| Compound | Space group | System | Functional | Remark | Result | observed |
|---|---|---|---|---|---|---|
| Pt2Si | P-62m | - | PET-OMat-S (machine-learned potential) | - | volume 14.9 Å³/atom | Pt2Si (I4/mmm): volume 15.49 Å³/atom (diffraction) |
| CuAlMo2O8 | P2 | - | PBE | - | energy of formation -1.96 eV/atom | - |
| SnZrPb2O6 | P4/mmm | - | PBE0@PBE | - | calculated band gap 4.22 eV | - |
| chalcopyrite CuAlS2 | I-42d | - | PBE | - | lattice constant a 5.337 Å; lattice constant c 10.55 Å; density 3.419 g/cm³; mean distance to the nearest neighbour 2.291 Å; shortest distance from S to its first shell of neighbours 2.280 Å; longest distance from S to its first shell of neighbours 2.324 Å | a = 5.31 Å (chalcopyrite, X-ray diffraction), density 3.47 g/cm³ (chalcopyrite) |
| molybdenum phosphide (MoP) | P63/mmc | (10-10) in-plane biaxial strain of +3%, no out-of-plane cell relaxation | PBEsol | - | mean distance to the nearest neighbour 2.478 Å; shortest distance from Mo to its first shell of neighbours 2.473 Å; longest distance from Mo to its first shell of neighbours 2.506 Å | - |
| CuScSTe | Pmm2 | ε = -3% along [001], all other strain components zero | r2SCAN | without LO-TO splitting | top optical phonon 385 cm-1 | - |
| stishovite (silica) | P42/mnm | ε = +3% along [100], all other strain components zero | PBEsol | - | static permittivity 11.9 | unstrained SiO2 (amorphous, fused quartz): static permittivity 3.78 (at 1 kHz) |
| Sn5CdS6 | Cmm2 | - | HSE06@PBE | - | calculated band gap 0.51 eV | - |
| C3Si | P-4m2 | -1% biaxial strain in the (001) plane | PBEsol | - | lowest optical phonon at the zone centre (negative if imaginary) 470.3 cm⁻¹; mean electronic relative permittivity 7.235 | - |
| MoTi | R-3m | at a pressure of 3 GPa | r2SCAN | - | lattice constant a 3.022 Å; lattice constant c 12.08 Å; density 7.500 g/cm³; mean distance to the nearest neighbour 2.664 Å; shortest distance from Mo to its first shell of neighbours 2.664 Å; longest distance from Mo to its first shell of neighbours 3.022 Å | - |
| alpha-gallium oxide | - | [1-100] axis strained uniaxially by +1.5% | LDA | doubtful | hole mass (harmonic mean over directions) 1.391 m_e | - |
| tennantite (Cu12As4S13) | - | - | PBE | - | calculated band gap 0.00 eV | Cu12As4S13 (I-43m): band gap 1.75 eV (nanostructure) |
| ordered CuS0.5Se0.5 | P-6m2 | at a pressure of 9 GPa | PBE | - | density of states within about 0.4 eV of the Fermi level 0.311 states/eV per atom | - |
| L12-ordered Pd3Ni | - | - | PBEsol | - | bulk modulus 218 GPa | - |
| CdBaTe2 | R-3m | at a pressure of 6 GPa | PBE | - | calculated smallest direct gap 1.313 eV | - |
| Ni3Nb | Pmmn | -3% (001) biaxial strain | PBE | - | volume 12.0 Å³/atom | unstrained Ni3Nb (Pmmn): volume 12.44 Å³/atom (diffraction) |